Simulation summary

NaAlSi [P4/nmm], +1.5% [001] uniaxial strain
functional: PET-MAD-S 1.6 (machine-learned potential)
lowest optical phonon at the zone centre (negative if imaginary): 127.7 cm⁻¹

Al2NP [R3m], +0.8% [1-100] uniaxial strain
functional: r²SCAN+D3(BJ)-ATM
remark: without LO-TO splitting
highest zone-center phonon frequency: 664 cm-1

LaCrO3 [Pm-3m], same cell size and shape as LaVO3
functional: AM05
largest spin moment on one atom: 2.621 μB
measured: unstrained LaCrO3 (Pnma): ordered moment = 2.49 μB (powder, for Cr, neutron diffraction)

Ga3AlN3Sb [Pmm2]
functional: DFT (LDA)
formation energy: -0.47 eV/atom

YScInN3 [Imm2]
functional: DFT-r2SCAN
volume: 13.0 Å³/atom

AlBN2 [Pmm2], pressurized to 2 GPa
functional: r²SCAN+D3(BJ)
remark: doubtful
hole mass (harmonic mean over directions): 1.094 m_e

NbMoN2 [P-6m2]
functional: DFT-PBE
volume: 10.4 Å³/atom

Sn2PbSi [P-4m2], same cell size and shape as Sn2GeSi
functional: DFT-PBEsol
lowest optical phonon at the zone centre (negative if imaginary): -37.13 cm⁻¹